First-principles data

Calculations on LaNbO4 (space group I41/a) with DFT (r2SCAN) yield an effective mass of electrons of 2.36 m0.

Calculations on Zn3Cu3S5Se (space group P1) with hybrid DFT (HSE06) yield a density of states within about 0.4 eV of the Fermi energy of 0.413 states/eV per atom.

With SevenNet-0 (machine-learned potential), we obtain for Cu2ZnSnO4 (space group #1) a ΔE_f of -1.12 eV/atom.

Calculations on Fe6InGe (space group P4/mmm) with r2SCAN+rVV10 (remark: doubtful: it includes the strain energy of another functional's geometry) yield a ΔE_f of 0.02 eV/atom.

Calculations on Na4ZnP2 (space group #166) with DFT-PBEsol yield an effective mass of electrons of 0.20 m0.

Calculations on TaW6 (space group #12) with MACE-MPA-0 (machine-learned potential) yield a ΔE_f of -0.05 eV/atom.

With DFT (r2SCAN), we obtain for Ti3Pd5 (space group #123) (pressurized to 15 GPa) a (V − V_0)/V_0 of -6.913 %.

Calculations on WMoO5 (space group #38) (pressurized to 2 GPa) with TM yield a density of states within about 0.2 eV of the Fermi energy of 0.318 states/eV per atom.

Calculations on ordered Sn0.375Ge0.625 (space group #160) with DFT-PBEsol yield a volume of 27.2 Å3/atom.

With PET-OMat-S (machine-learned potential), we obtain for KRbCd2Sb2Cl12 (space group #5) an incompressibility of 13 GPa.

With PET-MAD-S 1.6 (machine-learned potential), we obtain for Ga2AlN2As (space group #156) a lowest zone-center optical phonon frequency (negative if imaginary) of 88.29 cm^-1.

Experiment gives BeTe (F-43m) a bulk modulus of 66.8 GPa. Calculations on wurtzite BeTe (space group #186) with PET-MAD-S 1.6 (machine-learned potential) yield an incompressibility of 54 GPa.

Calculations on Sr2CuAuIn4 (space group #38) with DFT (r2SCAN) (remark: doubtful: the k-mesh, or the interpolation on it, may be too coarse) yield a unit-cell parameter a of 7.768 Å and a lattice parameter c of 11.45 Å.

Measurements on unstrained TiAu (orthorhombic Pmma) find an ordered moment of 0.15 μB (for Ti, neutron diffraction). With LDA (VWN), we obtain for B19 TiAu martensite (under uniaxial strain of +0.75% in the [010] direction) a density of states within about 0.2 eV of the Fermi energy of 1.210 states/eV per atom, a mean carrier speed at the Fermi energy of 2.554 10⁵ m/s, a spin polarization around the Fermi energy of 3.81 % and a maximum atom-resolved spin moment of 0.391 Bohr magnetons.

With hybrid DFT (HSE06), we obtain for Cd6S2SeTe3 (space group #156) (ε_biax = -1.6% in the (10-10) plane) a lattice parameter c of 21.43 Å, a mass density of 5.480 g/cm3, a mean nearest-neighbour (NN) spacing of 2.649 Å, a minimum first-shell coordination distance d_min of Te of 2.772 Å, a maximum distance from Te to its first-shell neighbors of 2.813 Å and an ε_⊥ (normal to the (10-10) plane) of 1.610 %.

Calculations on HfZrAl2N4 (space group #160) with DFT (r2SCAN) yield a density of states within about 0.2 eV of the Fermi energy of 0.109 states/eV per atom.

With PET-OMAD-S (machine-learned potential), we obtain for Au2AgSn4 (space group #166) a lowest zone-center optical phonon frequency (negative if imaginary) of 30.78 cm^-1.

Calculations on SrCoAlO6 (space group P-31c) with DFT (r2SCAN) yield a mass density of 3.959 g/cm3, a mean nearest-neighbour (NN) spacing of 1.904 Å, a unit-cell parameter a of 4.903 Å, a lattice parameter c of 10.86 Å and a mean bond length between the Al site and its 6 nearest neighbours of 1.878 Å.

Calculations on BaCaRuBO6 (space group #216) with DFT-PBEsol (remark: not the ground state; doubtful) yield a volume of 10.3 Å3/atom.

Calculations on Mg5MnPt6 (space group #71) with PBEsol+DMFT (remark: not the ground state) yield a largest long-lived d-shell local moment in the paramagnetic state of 3.961 Bohr magnetons and a highest instantaneous on-site magnetic moment of the d electrons of 4.053 Bohr magnetons.

Measurements on Pt3In2 (P63/mmc) find a = 5.576, c = 13.692 Å (hexagonal Pt3Tl2 type, 300 K, x-ray powder diffraction). Calculations on Pt3In2 (space group #194) with DFT (r2SCAN) yield a unit-cell parameter a of 5.616 Å, a lattice parameter c of 13.86 Å, a mass density of 14.30 g/cm3, a mean nearest-neighbour (NN) spacing of 2.751 Å, a minimum first-shell coordination distance d_min of Pt of 2.735 Å and a maximum distance from Pt to its first-shell neighbors of 2.983 Å.

With DFT-PBEsol, we obtain for FeCu12In3 (space group #123) a computed energy band gap of 0.00 eV.

With MACE-MPA-0 (machine-learned potential), we obtain for Zr3PdNiCuAl3 (space group #174) a lowest zone-center optical phonon frequency (negative if imaginary) of 111.0 cm^-1.

With DFT-PBEsol, we obtain for MnCo3 (space group #123) (remark: doubtful) a density of states within about 0.2 eV of the Fermi energy of 1.424 states/eV per atom.

Calculations on RbNa2Ag3P2 (space group #166) with DFT-PBEsol (remark: without LO-TO splitting) yield a highest-frequency Γ mode without LO–TO splitting of 330 cm^-1.

Calculations on YAu2GaAl (space group #129) (ε_biax = -0.8% in the (001) plane) with DFT-PBEsol yield a density of states within about 0.2 eV of the Fermi energy of 0.496 states/eV per atom and a mean in-plane normal stress in the tension-positive convention of -0.647 GPa.

Calculations on SrAu2GeS2Se2 (space group #18) (P21212 ordering, 54% unlike pairs) with DFT (r2SCAN) (remark: doubtful: the cells may differ in a second way, such as a distortion that only some of them made, so their differences needn't come from the stated change) yield an energy relative to the C2 ordering of -5.562 meV/atom.

With DFT (r2SCAN), we obtain for Ag4TeO4S (space group #198) (pressurized to 10 GPa) an effective mass of electrons of 0.35 m0.

With PBEsol+DMFT, we obtain for MnFeCo3Ni3 (space group #65) a largest long-lived d-shell local moment in the paramagnetic state of 2.873 Bohr magnetons and a highest instantaneous on-site magnetic moment of the d electrons of 3.222 Bohr magnetons.

With BEEF-vdW, we obtain for Sr2Mn4GaSi3 (space group #38) a total magnetic moment per atom of 0.81 μB/atom.

With PET-OMat-S (machine-learned potential), we obtain for U2CoPtPb (space group #26) an incompressibility of 105 GPa.

Calculations on RuPt3Al4 (space group #123) with HSE12s yield an incompressibility of 215 GPa.